SnIn₂TeO₈(010) surface (No. 65), 3.5 Å film
functional: HSE06
specific surface energy: 0.74 J/m2

Ni₄Yb₂AsP₃ (No. 38)
functional: HISS
near-Fermi-level density of states (DOS, window half-width ≈ 0.4 eV): 0.300 states/eV per atom
YbNi₂P₂–YbNi₂As₂ mixing energy (I4/mmm endmembers as reference): 3.884 meV per atom

SnLa₃Sb₂(010) surface (No. 71), 9.7 Å film
functional: PBEsol
near-Fermi-level density of states (DOS, window half-width ≈ 0.2 eV): 0.752 states/eV per atom

HfMoSb4 (Cm)
functional: PBE0-1/3
remark: doubtful
calculated largest eigenvalue gap in the neighborhood of the Fermi level: 1.109 eV
calculated E_LUMO − E_HOMO: 1.109 eV

Zr6Co4AgAu (I4/mmm)
functional: PBEsol
remark: doubtful: the cells may be in different spin or electronic states, so their differences needn't come from the stated change
near-Fermi-level density of states (DOS, window half-width ≈ 0.4 eV): 1.107 states/eV per atom

Ru₂Ca₂O₇ (No. 141), Se-for-Ru substitution (SeRu), 1 in 8
functional: r2SCAN
near-Fermi-level density of states (DOS, window half-width ≈ 0.4 eV): 0.578 states/eV per atom

Al₂Nb₃C (No. 213)
functional: HSE06
remark: doubtful: it includes the strain energy of another functional's geometry
formation energy from the elements: -0.62 eV per atom

Ti₂Sr₂O₅ (No. 123), neutral Ti vacancy (VTi), 36-atom cell, from the pure elements
functional: SOGGA11
remark: doubtful: it includes the strain energy of another functional's geometry
energy of formation: 2.39 eV

RhMo₄V₅(110) surface (No. 123), 8.6 Å film
functional: HSE12s
near-Fermi-level density of states (DOS, window half-width ≈ 0.2 eV): 0.659 states/eV per atom

Pd₂Ta (No. 71)
functional: r2SCAN
lattice constant a: 2.875 Å
lattice parameter b: 3.842 Å
c-axis length: 8.439 Å
experiment: a = 2.896, b = 3.79, c = 8.397 Å (diffraction, on the paper's own axes)

InScTe₂ (No. 160), Sb-for-Te substitution (SbTe) (site 1 of 2), 1 in 14
functional: SG4
remark: doubtful: it includes the strain energy of another functional's geometry
substitution energy: 1.02 eV

Cs2AgAuBr5Cl (Fmm2)
functional: optB88-vdW
formation energy from the elements: -1.42 eV per atom

Tl₂K₄Rb₂SeCl₇ (No. 1), middle pair
functional: Hartree-Fock
remark: doubtful: it includes the strain energy of another functional's geometry
defect pairing energy (negative when pairing is favourable): -0.717 eV

Pt5Cu4 (P1), Au substituting for Cu (site 1 of 4), 1 in 16
functional: HSE03
near-Fermi-level density of states (DOS, window half-width ≈ 0.4 eV): 0.588 states/eV per atom

NiIrCaP₂ (No. 119), As-for-P substitution (AsP), 1 in 10
functional: LDA
remark: doubtful: it includes the strain energy of another functional's geometry
substitution energy: 0.89 eV

AuSrSbSe₃ (No. 11), Y-for-Sr substitution (YSr), 1 in 4
functional: HSE06
remark: doubtful: it includes the strain energy of another functional's geometry
substitution energy: -0.04 eV

Cu₇LaO₁₂ (No. 204), neutral La-on-Cu antisite defect (LaCu) (6-fold site), 40-atom cell
functional: r2SCAN
avg. 1NN radial relaxation around the defect (+ outward, − inward): 0.271 Å
largest host-atom relaxation distance: 0.279 Å

Pd₆Pt₂Nb (No. 12)
functional: r2SCAN
near-Fermi-level density of states (DOS, window half-width ≈ 0.2 eV): 0.790 states/eV per atom

Al₃AuLa₃Si₂ (No. 189)
functional: HSE06
calculated electronic band gap: 0.00 eV

Co3CuNi4 (P2/m)
functional: EAM (force field)
bulk modulus B0: 174 GPa

Al₂Ga₆NP₇ (No. 6), neutral P vacancy (VP) (site 5 of 7), 32-atom cell, from the pure elements
functional: r2SCAN
energy of formation: 3.48 eV

GaZn₃Sr₃ (No. 2)
functional: HSE06
near-Fermi-level density of states (DOS, window half-width ≈ 0.4 eV): 0.544 states/eV per atom

Bi₂O₂Se(001) surface (No. 15), 11.5 Å film
functional: r²SCAN+D4
calculated lowest direct bandgap: 2.219 eV

NbTaAl₂O₈ (No. 8)
functional: GW (G₀W₀@r²SCAN)
calculated largest eigenvalue gap in the neighborhood of the Fermi level: 5.989 eV
calculated E_LUMO − E_HOMO: 5.989 eV

D03-type AlV₃, neutral vanadium vacancy (Vac_{V}) (next to 8 V), 32-atom cell, V-rich
functional: LDA
energy of formation: 1.69 eV

orthorhombic Cu₂GeSe₃, Br-for-Se substitution (BrSe) (next to 2 Cu and 2 Ge), 1 in 15
functional: LDA
near-Fermi-level density of states (DOS, window half-width ≈ 0.4 eV): 0.282 states/eV per atom

In₅AgNi₂Pd₂ (No. 156)
functional: HSE06
near-Fermi-level density of states (DOS, window half-width ≈ 0.2 eV): 0.333 states/eV per atom

AlLaGe₂ (No. 164)
functional: SevenNet-0 (machine-learned potential)
volume: 23.3 A^3/atom

NbSe2 (P63/mmc), Co substituting for Nb (site 2 of 2), 1 in 12
functional: rVV10
near-Fermi-level density of states (DOS, window half-width ≈ 0.4 eV): 0.672 states/eV per atom
electron spin polarization in an energy window around EF: 5.29 %
maximum local spin moment: 0.511 μ_B

Ta₂Cd₂O₇ (No. 12)
functional: r2SCAN
average bond length from Ta to its 4 closest atoms: 1.881 Å

ZnMgCaBa (No. 216), neutral Ca-on-Mg antisite defect (CaMg), 32-atom cell, from the pure elements
functional: r2SCAN
energy of formation: 0.54 eV

ordered In₀.₄Al₀.₆Sb(100) surface (No. 119), 8.9 Å film
functional: HSE06
EA: 3.84 eV